Calculated properties

Formula, Space group, Method, Result, measured
Mg4Te3S, R3m, r2SCAN+rVV10, "lattice thermal conductivity along the a axis at 300 K from the Boltzmann transport equation with r2SCAN 7.58 W m⁻¹ K⁻¹; lattice thermal cond. κ_latt ∥ b (T = 300 K, r2SCAN, Boltzmann eq.) 7.58 W m⁻¹ K⁻¹; lattice thermal conductivity κ_L in the c direction at 300 K from the phonon BTE with the r2SCAN functional 5.63 W m⁻¹ K⁻¹; Λ at κ_cum/κ_L = 0.5 (r2SCAN phonon BTE, 300 K) 63.5 nm; κ_L (avg., isotopically pure, 300 K, r2SCAN-BTE) 7.17 W m⁻¹ K⁻¹; four-phonon (4ph) share of scattering among the phonons responsible for heat transport at 300 K from the Peierls–Boltzmann equation in r2SCAN 16.7 %", -
MoSr3O6, "R-3, no. 148", r²SCAN, "lattice thermal conductivity along the a axis at 300 K from the Boltzmann transport equation with r2SCAN 5.64 W m⁻¹ K⁻¹; lattice thermal cond. κ_latt ∥ b (T = 300 K, r2SCAN, Boltzmann eq.) 5.64 W m⁻¹ K⁻¹; lattice thermal conductivity κ_L in the c direction at 300 K from the phonon BTE with the r2SCAN functional 4.60 W m⁻¹ K⁻¹; Λ at κ_cum/κ_L = 0.5 (r2SCAN phonon BTE, 300 K) 69.0 nm; κ_L (avg., isotopically pure, 300 K, r2SCAN-BTE) 5.31 W m⁻¹ K⁻¹; four-phonon (4ph) share of scattering among the phonons responsible for heat transport at 300 K from the Peierls–Boltzmann equation in r2SCAN 3.9 %", -
BiRhTe, P213, r²SCAN, "lattice thermal conductivity along the a axis at 300 K from the Boltzmann transport equation with r2SCAN 9.60 W m⁻¹ K⁻¹; lattice thermal cond. κ_latt ∥ b (T = 300 K, r2SCAN, Boltzmann eq.) 9.60 W m⁻¹ K⁻¹; lattice thermal conductivity κ_L in the c direction at 300 K from the phonon BTE with the r2SCAN functional 9.60 W m⁻¹ K⁻¹; Λ at κ_cum/κ_L = 0.5 (r2SCAN phonon BTE, 300 K) 117.3 nm; κ_L (avg., isotopically pure, 300 K, r2SCAN-BTE) 9.73 W m⁻¹ K⁻¹; four-phonon (4ph) share of scattering among the phonons responsible for heat transport at 300 K from the Peierls–Boltzmann equation in r2SCAN 3.4 %", -
HfDy2S5, "Pnma, no. 62", r²SCAN, "lattice thermal conductivity along the a axis at 300 K from the Boltzmann transport equation with r2SCAN 2.61 W m⁻¹ K⁻¹; lattice thermal cond. κ_latt ∥ b (T = 300 K, r2SCAN, Boltzmann eq.) 3.55 W m⁻¹ K⁻¹; lattice thermal conductivity κ_L in the c direction at 300 K from the phonon BTE with the r2SCAN functional 3.41 W m⁻¹ K⁻¹; Λ at κ_cum/κ_L = 0.5 (r2SCAN phonon BTE, 300 K) 43.8 nm; κ_L (avg., isotopically pure, 300 K, r2SCAN-BTE) 3.21 W m⁻¹ K⁻¹; four-phonon (4ph) share of scattering among the phonons responsible for heat transport at 300 K from the Peierls–Boltzmann equation in r2SCAN 3.4 %", -
Zr2N2Se, "P63/mmc, no. 194", r²SCAN, "lattice thermal conductivity along the a axis at 300 K from the Boltzmann transport equation with r2SCAN 21.30 W m⁻¹ K⁻¹; lattice thermal cond. κ_latt ∥ b (T = 300 K, r2SCAN, Boltzmann eq.) 21.30 W m⁻¹ K⁻¹; lattice thermal conductivity κ_L in the c direction at 300 K from the phonon BTE with the r2SCAN functional 12.20 W m⁻¹ K⁻¹; Λ at κ_cum/κ_L = 0.5 (r2SCAN phonon BTE, 300 K) 44.0 nm; κ_L (avg., isotopically pure, 300 K, r2SCAN-BTE) 20.23 W m⁻¹ K⁻¹; four-phonon (4ph) share of scattering among the phonons responsible for heat transport at 300 K from the Peierls–Boltzmann equation in r2SCAN 4.9 %", -
La2CaSe4, "I-42d, no. 122", r2SCAN+rVV10, "lattice thermal conductivity along the a axis at 300 K from the Boltzmann transport equation with r2SCAN 1.49 W m⁻¹ K⁻¹; lattice thermal cond. κ_latt ∥ b (T = 300 K, r2SCAN, Boltzmann eq.) 1.49 W m⁻¹ K⁻¹; lattice thermal conductivity κ_L in the c direction at 300 K from the phonon BTE with the r2SCAN functional 1.53 W m⁻¹ K⁻¹; Λ at κ_cum/κ_L = 0.5 (r2SCAN phonon BTE, 300 K) 12.9 nm; κ_L (avg., isotopically pure, 300 K, r2SCAN-BTE) 1.52 W m⁻¹ K⁻¹; four-phonon (4ph) share of scattering among the phonons responsible for heat transport at 300 K from the Peierls–Boltzmann equation in r2SCAN 9.0 %", -
Ba3Si2As4, "C2/c, no. 15", r2SCAN+rVV10, "lattice thermal conductivity along the a axis at 300 K from the Boltzmann transport equation with r2SCAN 1.43 W m⁻¹ K⁻¹; lattice thermal cond. κ_latt ∥ b (T = 300 K, r2SCAN, Boltzmann eq.) 1.29 W m⁻¹ K⁻¹; lattice thermal conductivity κ_L in the c direction at 300 K from the phonon BTE with the r2SCAN functional 1.32 W m⁻¹ K⁻¹; Λ at κ_cum/κ_L = 0.5 (r2SCAN phonon BTE, 300 K) 21.9 nm; κ_L (avg., isotopically pure, 300 K, r2SCAN-BTE) 1.43 W m⁻¹ K⁻¹; four-phonon (4ph) share of scattering among the phonons responsible for heat transport at 300 K from the Peierls–Boltzmann equation in r2SCAN 12.0 %", -
Cu3Y7Te12, "P1, no. 1", r2SCAN+rVV10, "lattice thermal conductivity along the a axis at 300 K from the Boltzmann transport equation with r2SCAN 1.82 W m⁻¹ K⁻¹; lattice thermal cond. κ_latt ∥ b (T = 300 K, r2SCAN, Boltzmann eq.) 1.83 W m⁻¹ K⁻¹; lattice thermal conductivity κ_L in the c direction at 300 K from the phonon BTE with the r2SCAN functional 1.02 W m⁻¹ K⁻¹; Λ at κ_cum/κ_L = 0.5 (r2SCAN phonon BTE, 300 K) 49.0 nm; κ_L (avg., isotopically pure, 300 K, r2SCAN-BTE) 1.57 W m⁻¹ K⁻¹; four-phonon (4ph) share of scattering among the phonons responsible for heat transport at 300 K from the Peierls–Boltzmann equation in r2SCAN 7.4 %", -
Ca2AsI, R-3m, r2SCAN+rVV10, "lattice thermal conductivity along the a axis at 300 K from the Boltzmann transport equation with r2SCAN 2.87 W m⁻¹ K⁻¹; lattice thermal cond. κ_latt ∥ b (T = 300 K, r2SCAN, Boltzmann eq.) 2.87 W m⁻¹ K⁻¹; lattice thermal conductivity κ_L in the c direction at 300 K from the phonon BTE with the r2SCAN functional 1.60 W m⁻¹ K⁻¹; Λ at κ_cum/κ_L = 0.5 (r2SCAN phonon BTE, 300 K) 11.0 nm; κ_L (avg., isotopically pure, 300 K, r2SCAN-BTE) 2.46 W m⁻¹ K⁻¹; four-phonon (4ph) share of scattering among the phonons responsible for heat transport at 300 K from the Peierls–Boltzmann equation in r2SCAN 13.4 %", -
monoclinic zirconia, "P21/c, no. 14", r²SCAN, "lattice thermal conductivity along the a axis at 300 K from the Boltzmann transport equation with r2SCAN 9.85 W m⁻¹ K⁻¹; lattice thermal cond. κ_latt ∥ b (T = 300 K, r2SCAN, Boltzmann eq.) 11.65 W m⁻¹ K⁻¹; lattice thermal conductivity κ_L in the c direction at 300 K from the phonon BTE with the r2SCAN functional 9.04 W m⁻¹ K⁻¹; Λ at κ_cum/κ_L = 0.5 (r2SCAN phonon BTE, 300 K) 25.1 nm; κ_L (avg., isotopically pure, 300 K, r2SCAN-BTE) 10.37 W m⁻¹ K⁻¹; four-phonon (4ph) share of scattering among the phonons responsible for heat transport at 300 K from the Peierls–Boltzmann equation in r2SCAN 4.4 %", "thermal conductivity = 7.1 W/(m K) (monoclinic, ceramic, 298 K, undoped)"
Ga2In6PtO8, "Fm-3m, no. 225", r²SCAN, "lattice thermal conductivity along the a axis at 300 K from the Boltzmann transport equation with r2SCAN 11.53 W m⁻¹ K⁻¹; lattice thermal cond. κ_latt ∥ b (T = 300 K, r2SCAN, Boltzmann eq.) 11.53 W m⁻¹ K⁻¹; lattice thermal conductivity κ_L in the c direction at 300 K from the phonon BTE with the r2SCAN functional 11.53 W m⁻¹ K⁻¹; Λ at κ_cum/κ_L = 0.5 (r2SCAN phonon BTE, 300 K) 120.2 nm; κ_L (avg., isotopically pure, 300 K, r2SCAN-BTE) 11.56 W m⁻¹ K⁻¹; four-phonon (4ph) share of scattering among the phonons responsible for heat transport at 300 K from the Peierls–Boltzmann equation in r2SCAN 6.0 %", -
zinc-blende GaSb, F-43m, r2SCAN+rVV10, "lattice thermal conductivity along the a axis at 300 K from the Boltzmann transport equation with r2SCAN 37.93 W m⁻¹ K⁻¹; lattice thermal cond. κ_latt ∥ b (T = 300 K, r2SCAN, Boltzmann eq.) 37.93 W m⁻¹ K⁻¹; lattice thermal conductivity κ_L in the c direction at 300 K from the phonon BTE with the r2SCAN functional 37.93 W m⁻¹ K⁻¹; Λ at κ_cum/κ_L = 0.5 (r2SCAN phonon BTE, 300 K) 482.8 nm; κ_L (avg., isotopically pure, 300 K, r2SCAN-BTE) 38.90 W m⁻¹ K⁻¹; four-phonon (4ph) share of scattering among the phonons responsible for heat transport at 300 K from the Peierls–Boltzmann equation in r2SCAN 22.0 %", "thermal conductivity = 0.32 W/(cm K), or 32 W/(m K) (zincblende, single crystal, 300 K), thermal conductivity = 33 W/(m K) (zincblende, 298 K)"
rock-salt CaTe, Fm-3m, r2SCAN+rVV10, "lattice thermal conductivity along the a axis at 300 K from the Boltzmann transport equation with r2SCAN 11.61 W m⁻¹ K⁻¹; lattice thermal cond. κ_latt ∥ b (T = 300 K, r2SCAN, Boltzmann eq.) 11.61 W m⁻¹ K⁻¹; lattice thermal conductivity κ_L in the c direction at 300 K from the phonon BTE with the r2SCAN functional 11.61 W m⁻¹ K⁻¹; Λ at κ_cum/κ_L = 0.5 (r2SCAN phonon BTE, 300 K) 49.5 nm; κ_L (avg., isotopically pure, 300 K, r2SCAN-BTE) 12.12 W m⁻¹ K⁻¹; four-phonon (4ph) share of scattering among the phonons responsible for heat transport at 300 K from the Peierls–Boltzmann equation in r2SCAN 12.8 %", -
LaY3S6, R-3, r2SCAN+rVV10, "lattice thermal conductivity along the a axis at 300 K from the Boltzmann transport equation with r2SCAN 2.09 W m⁻¹ K⁻¹; lattice thermal cond. κ_latt ∥ b (T = 300 K, r2SCAN, Boltzmann eq.) 2.09 W m⁻¹ K⁻¹; lattice thermal conductivity κ_L in the c direction at 300 K from the phonon BTE with the r2SCAN functional 2.42 W m⁻¹ K⁻¹; Λ at κ_cum/κ_L = 0.5 (r2SCAN phonon BTE, 300 K) 29.9 nm; κ_L (avg., isotopically pure, 300 K, r2SCAN-BTE) 2.20 W m⁻¹ K⁻¹; four-phonon (4ph) share of scattering among the phonons responsible for heat transport at 300 K from the Peierls–Boltzmann equation in r2SCAN 8.7 %", -
Cd2MgS3, "Cmc21, no. 36", r2SCAN+rVV10, "lattice thermal conductivity along the a axis at 300 K from the Boltzmann transport equation with r2SCAN 5.64 W m⁻¹ K⁻¹; lattice thermal cond. κ_latt ∥ b (T = 300 K, r2SCAN, Boltzmann eq.) 6.14 W m⁻¹ K⁻¹; lattice thermal conductivity κ_L in the c direction at 300 K from the phonon BTE with the r2SCAN functional 6.94 W m⁻¹ K⁻¹; Λ at κ_cum/κ_L = 0.5 (r2SCAN phonon BTE, 300 K) 148.7 nm; κ_L (avg., isotopically pure, 300 K, r2SCAN-BTE) 6.38 W m⁻¹ K⁻¹; four-phonon (4ph) share of scattering among the phonons responsible for heat transport at 300 K from the Peierls–Boltzmann equation in r2SCAN 20.0 %", -
calcium pyroborate, "P21/c, no. 14", r²SCAN, "lattice thermal conductivity along the a axis at 300 K from the Boltzmann transport equation with r2SCAN 4.52 W m⁻¹ K⁻¹; lattice thermal cond. κ_latt ∥ b (T = 300 K, r2SCAN, Boltzmann eq.) 3.21 W m⁻¹ K⁻¹; lattice thermal conductivity κ_L in the c direction at 300 K from the phonon BTE with the r2SCAN functional 3.49 W m⁻¹ K⁻¹; Λ at κ_cum/κ_L = 0.5 (r2SCAN phonon BTE, 300 K) 19.3 nm; κ_L (avg., isotopically pure, 300 K, r2SCAN-BTE) 3.80 W m⁻¹ K⁻¹; four-phonon (4ph) share of scattering among the phonons responsible for heat transport at 300 K from the Peierls–Boltzmann equation in r2SCAN 15.3 %", -
Rb2SiAs2, "Ibam, no. 72", r2SCAN+rVV10, "lattice thermal conductivity along the a axis at 300 K from the Boltzmann transport equation with r2SCAN 0.99 W m⁻¹ K⁻¹; lattice thermal cond. κ_latt ∥ b (T = 300 K, r2SCAN, Boltzmann eq.) 0.80 W m⁻¹ K⁻¹; lattice thermal conductivity κ_L in the c direction at 300 K from the phonon BTE with the r2SCAN functional 2.60 W m⁻¹ K⁻¹; Λ at κ_cum/κ_L = 0.5 (r2SCAN phonon BTE, 300 K) 18.1 nm; κ_L (avg., isotopically pure, 300 K, r2SCAN-BTE) 1.47 W m⁻¹ K⁻¹; four-phonon (4ph) share of scattering among the phonons responsible for heat transport at 300 K from the Peierls–Boltzmann equation in r2SCAN 9.5 %", -
chalcopyrite silver aluminum sulfide, -, r2SCAN+rVV10, "lattice thermal conductivity along the a axis at 300 K from the Boltzmann transport equation with r2SCAN 1.09 W m⁻¹ K⁻¹; lattice thermal cond. κ_latt ∥ b (T = 300 K, r2SCAN, Boltzmann eq.) 1.09 W m⁻¹ K⁻¹; lattice thermal conductivity κ_L in the c direction at 300 K from the phonon BTE with the r2SCAN functional 0.98 W m⁻¹ K⁻¹; Λ at κ_cum/κ_L = 0.5 (r2SCAN phonon BTE, 300 K) 4.4 nm; κ_L (avg., isotopically pure, 300 K, r2SCAN-BTE) 1.06 W m⁻¹ K⁻¹; four-phonon (4ph) share of scattering among the phonons responsible for heat transport at 300 K from the Peierls–Boltzmann equation in r2SCAN 34.3 %", -
Bi2CaO4, "C2/m, no. 12", r2SCAN+rVV10, "lattice thermal conductivity along the a axis at 300 K from the Boltzmann transport equation with r2SCAN 2.82 W m⁻¹ K⁻¹; lattice thermal cond. κ_latt ∥ b (T = 300 K, r2SCAN, Boltzmann eq.) 6.38 W m⁻¹ K⁻¹; lattice thermal conductivity κ_L in the c direction at 300 K from the phonon BTE with the r2SCAN functional 3.28 W m⁻¹ K⁻¹; Λ at κ_cum/κ_L = 0.5 (r2SCAN phonon BTE, 300 K) 14.7 nm; κ_L (avg., isotopically pure, 300 K, r2SCAN-BTE) 4.14 W m⁻¹ K⁻¹; four-phonon (4ph) share of scattering among the phonons responsible for heat transport at 300 K from the Peierls–Boltzmann equation in r2SCAN 10.5 %", -
2H-molybdenum disulfide, "P63/mmc, no. 194", r2SCAN+rVV10, "lattice thermal conductivity along the a axis at 300 K from the Boltzmann transport equation with r2SCAN 99.57 W m⁻¹ K⁻¹; lattice thermal cond. κ_latt ∥ b (T = 300 K, r2SCAN, Boltzmann eq.) 99.57 W m⁻¹ K⁻¹; lattice thermal conductivity κ_L in the c direction at 300 K from the phonon BTE with the r2SCAN functional 4.33 W m⁻¹ K⁻¹; Λ at κ_cum/κ_L = 0.5 (r2SCAN phonon BTE, 300 K) 157.3 nm; κ_L (avg., isotopically pure, 300 K, r2SCAN-BTE) 81.25 W m⁻¹ K⁻¹; four-phonon (4ph) share of scattering among the phonons responsible for heat transport at 300 K from the Peierls–Boltzmann equation in r2SCAN 2.1 %", "thermal conductivity = 52 W/(m K) (in the basal plane, 298 K, few-layer, laser-power-dependent Raman), thermal conductivity = 4.75 W/(m K) (along c, 295 K, time-domain thermoreflectance)"
AlCdSbTe, "R3m, no. 160", r²SCAN, "lattice thermal conductivity along the a axis at 300 K from the Boltzmann transport equation with r2SCAN 9.79 W m⁻¹ K⁻¹; lattice thermal cond. κ_latt ∥ b (T = 300 K, r2SCAN, Boltzmann eq.) 9.79 W m⁻¹ K⁻¹; lattice thermal conductivity κ_L in the c direction at 300 K from the phonon BTE with the r2SCAN functional 7.00 W m⁻¹ K⁻¹; Λ at κ_cum/κ_L = 0.5 (r2SCAN phonon BTE, 300 K) 60.9 nm; κ_L (avg., isotopically pure, 300 K, r2SCAN-BTE) 9.04 W m⁻¹ K⁻¹; four-phonon (4ph) share of scattering among the phonons responsible for heat transport at 300 K from the Peierls–Boltzmann equation in r2SCAN 20.0 %", -
ScY3O6, "Ia-3, no. 206", r²SCAN, "lattice thermal conductivity along the a axis at 300 K from the Boltzmann transport equation with r2SCAN 8.89 W m⁻¹ K⁻¹; lattice thermal cond. κ_latt ∥ b (T = 300 K, r2SCAN, Boltzmann eq.) 8.89 W m⁻¹ K⁻¹; lattice thermal conductivity κ_L in the c direction at 300 K from the phonon BTE with the r2SCAN functional 8.89 W m⁻¹ K⁻¹; Λ at κ_cum/κ_L = 0.5 (r2SCAN phonon BTE, 300 K) 70.8 nm; κ_L (avg., isotopically pure, 300 K, r2SCAN-BTE) 8.90 W m⁻¹ K⁻¹; four-phonon (4ph) share of scattering among the phonons responsible for heat transport at 300 K from the Peierls–Boltzmann equation in r2SCAN 2.0 %", -
MgCu2GeTeSe3, "Cm, no. 8", r²SCAN, "lattice thermal conductivity along the a axis at 300 K from the Boltzmann transport equation with r2SCAN 4.40 W m⁻¹ K⁻¹; lattice thermal cond. κ_latt ∥ b (T = 300 K, r2SCAN, Boltzmann eq.) 4.75 W m⁻¹ K⁻¹; lattice thermal conductivity κ_L in the c direction at 300 K from the phonon BTE with the r2SCAN functional 4.14 W m⁻¹ K⁻¹; Λ at κ_cum/κ_L = 0.5 (r2SCAN phonon BTE, 300 K) 110.8 nm; κ_L (avg., isotopically pure, 300 K, r2SCAN-BTE) 4.44 W m⁻¹ K⁻¹; four-phonon contribution to the total scattering rate of heat-carrying phonons at 300 K (r2SCAN) 14.4 %", -
Sr2BeSi2O7, P-421m, r²SCAN, "lattice thermal conductivity along the a axis at 300 K from the Boltzmann transport equation with r2SCAN 5.00 W m⁻¹ K⁻¹; lattice thermal cond. κ_latt ∥ b (T = 300 K, r2SCAN, Boltzmann eq.) 5.00 W m⁻¹ K⁻¹; lattice thermal conductivity κ_L in the c direction at 300 K from the phonon BTE with the r2SCAN functional 4.11 W m⁻¹ K⁻¹; Λ at κ_cum/κ_L = 0.5 (r2SCAN phonon BTE, 300 K) 43.8 nm; κ_L (avg., isotopically pure, 300 K, r2SCAN-BTE) 4.76 W m⁻¹ K⁻¹; four-phonon (4ph) share of scattering among the phonons responsible for heat transport at 300 K from the Peierls–Boltzmann equation in r2SCAN 7.0 %", -
GaAg2BTe4, "I-4, no. 82", r²SCAN, "lattice thermal conductivity along the a axis at 300 K from the Boltzmann transport equation with r2SCAN 1.24 W m⁻¹ K⁻¹; lattice thermal cond. κ_latt ∥ b (T = 300 K, r2SCAN, Boltzmann eq.) 1.24 W m⁻¹ K⁻¹; lattice thermal conductivity κ_L in the c direction at 300 K from the phonon BTE with the r2SCAN functional 1.11 W m⁻¹ K⁻¹; Λ at κ_cum/κ_L = 0.5 (r2SCAN phonon BTE, 300 K) 34.3 nm; κ_L (avg., isotopically pure, 300 K, r2SCAN-BTE) 1.21 W m⁻¹ K⁻¹; four-phonon (4ph) share of scattering among the phonons responsible for heat transport at 300 K from the Peierls–Boltzmann equation in r2SCAN 20.0 %", -
MgBeSn2As4, I-4, r2SCAN+rVV10, "lattice thermal conductivity along the a axis at 300 K from the Boltzmann transport equation with r2SCAN 16.42 W m⁻¹ K⁻¹; lattice thermal cond. κ_latt ∥ b (T = 300 K, r2SCAN, Boltzmann eq.) 16.42 W m⁻¹ K⁻¹; lattice thermal conductivity κ_L in the c direction at 300 K from the phonon BTE with the r2SCAN functional 14.98 W m⁻¹ K⁻¹; Λ at κ_cum/κ_L = 0.5 (r2SCAN phonon BTE, 300 K) 212.3 nm; κ_L (avg., isotopically pure, 300 K, r2SCAN-BTE) 16.55 W m⁻¹ K⁻¹; four-phonon (4ph) share of scattering among the phonons responsible for heat transport at 300 K from the Peierls–Boltzmann equation in r2SCAN 9.5 %", -
SnMgAsP, "I212121, no. 24", r²SCAN, "lattice thermal conductivity along the a axis at 300 K from the Boltzmann transport equation with r2SCAN 12.85 W m⁻¹ K⁻¹; lattice thermal cond. κ_latt ∥ b (T = 300 K, r2SCAN, Boltzmann eq.) 13.40 W m⁻¹ K⁻¹; lattice thermal conductivity κ_L in the c direction at 300 K from the phonon BTE with the r2SCAN functional 13.89 W m⁻¹ K⁻¹; Λ at κ_cum/κ_L = 0.5 (r2SCAN phonon BTE, 300 K) 217.6 nm; κ_L (avg., isotopically pure, 300 K, r2SCAN-BTE) 13.80 W m⁻¹ K⁻¹; four-phonon (4ph) share of scattering among the phonons responsible for heat transport at 300 K from the Peierls–Boltzmann equation in r2SCAN 8.0 %", -
strontium boroarsenate, "P31, no. 144", r²SCAN, "lattice thermal conductivity along the a axis at 300 K from the Boltzmann transport equation with r2SCAN 1.86 W m⁻¹ K⁻¹; lattice thermal cond. κ_latt ∥ b (T = 300 K, r2SCAN, Boltzmann eq.) 1.86 W m⁻¹ K⁻¹; lattice thermal conductivity κ_L in the c direction at 300 K from the phonon BTE with the r2SCAN functional 3.60 W m⁻¹ K⁻¹; Λ at κ_cum/κ_L = 0.5 (r2SCAN phonon BTE, 300 K) 18.5 nm; κ_L (avg., isotopically pure, 300 K, r2SCAN-BTE) 2.46 W m⁻¹ K⁻¹; four-phonon (4ph) share of scattering among the phonons responsible for heat transport at 300 K from the Peierls–Boltzmann equation in r2SCAN 14.0 %", -
BeGeAs2, I-42d, r²SCAN, "lattice thermal conductivity along the a axis at 300 K from the Boltzmann transport equation with r2SCAN 46.36 W m⁻¹ K⁻¹; lattice thermal cond. κ_latt ∥ b (T = 300 K, r2SCAN, Boltzmann eq.) 46.36 W m⁻¹ K⁻¹; lattice thermal conductivity κ_L in the c direction at 300 K from the phonon BTE with the r2SCAN functional 45.25 W m⁻¹ K⁻¹; Λ at κ_cum/κ_L = 0.5 (r2SCAN phonon BTE, 300 K) 333.9 nm; κ_L (avg., isotopically pure, 300 K, r2SCAN-BTE) 48.71 W m⁻¹ K⁻¹; four-phonon (4ph) share of scattering among the phonons responsible for heat transport at 300 K from the Peierls–Boltzmann equation in r2SCAN 6.0 %", -
ZnCd3Se4, "P-43m, no. 215", r²SCAN, "lattice thermal conductivity along the a axis at 300 K from the Boltzmann transport equation with r2SCAN 5.73 W m⁻¹ K⁻¹; lattice thermal cond. κ_latt ∥ b (T = 300 K, r2SCAN, Boltzmann eq.) 5.73 W m⁻¹ K⁻¹; lattice thermal conductivity κ_L in the c direction at 300 K from the phonon BTE with the r2SCAN functional 5.73 W m⁻¹ K⁻¹; Λ at κ_cum/κ_L = 0.5 (r2SCAN phonon BTE, 300 K) 134.8 nm; κ_L (avg., isotopically pure, 300 K, r2SCAN-BTE) 5.81 W m⁻¹ K⁻¹; four-phonon (4ph) share of scattering among the phonons responsible for heat transport at 300 K from the Peierls–Boltzmann equation in r2SCAN 24.3 %", -
Al2Ge4O12, "P-1, no. 2", r2SCAN+rVV10, "lattice thermal conductivity along the a axis at 300 K from the Boltzmann transport equation with r2SCAN 17.72 W m⁻¹ K⁻¹; lattice thermal cond. κ_latt ∥ b (T = 300 K, r2SCAN, Boltzmann eq.) 18.25 W m⁻¹ K⁻¹; lattice thermal conductivity κ_L in the c direction at 300 K from the phonon BTE with the r2SCAN functional 4.24 W m⁻¹ K⁻¹; Λ at κ_cum/κ_L = 0.5 (r2SCAN phonon BTE, 300 K) 50.5 nm; κ_L (avg., isotopically pure, 300 K, r2SCAN-BTE) 14.56 W m⁻¹ K⁻¹; four-phonon (4ph) share of scattering among the phonons responsible for heat transport at 300 K from the Peierls–Boltzmann equation in r2SCAN 8.6 %", -
zinc silicate phase III, -, r²SCAN, "lattice thermal conductivity along the a axis at 300 K from the Boltzmann transport equation with r2SCAN 8.83 W m⁻¹ K⁻¹; lattice thermal cond. κ_latt ∥ b (T = 300 K, r2SCAN, Boltzmann eq.) 12.80 W m⁻¹ K⁻¹; lattice thermal conductivity κ_L in the c direction at 300 K from the phonon BTE with the r2SCAN functional 12.75 W m⁻¹ K⁻¹; Λ at κ_cum/κ_L = 0.5 (r2SCAN phonon BTE, 300 K) 118.2 nm; κ_L (avg., isotopically pure, 300 K, r2SCAN-BTE) 11.77 W m⁻¹ K⁻¹; four-phonon (4ph) share of scattering among the phonons responsible for heat transport at 300 K from the Peierls–Boltzmann equation in r2SCAN 8.5 %", -